Mo4S5Se3 (P3m1, No. 156) ((0001) plane strained biaxially by +1.2%) was studied in SCAN, where its mean electron mass equals 0.82 m_e.
GaCuSSe (Pmm2, No. 25) was studied in rSCAN (remark: doubtful: it includes the strain energy of another functional's geometry), where its energy of formation equals -0.64 eV/atom.
Within GGA-PBE, B2 RuTi is found to have a density of states within about 0.2 eV of the Fermi level of 0.254 states/eV per atom and a mean Fermi velocity of 7.060 10⁵ m/s.
B2 iron monoaluminide ((001) plane strained biaxially by +1.6%) was studied in PET-OMat-S (machine-learned potential), where its volume equals 12.0 Å³/atom. In experiments on unstrained FeAl (Pm-3m), the volume is 12.32 Å³/atom (diffraction).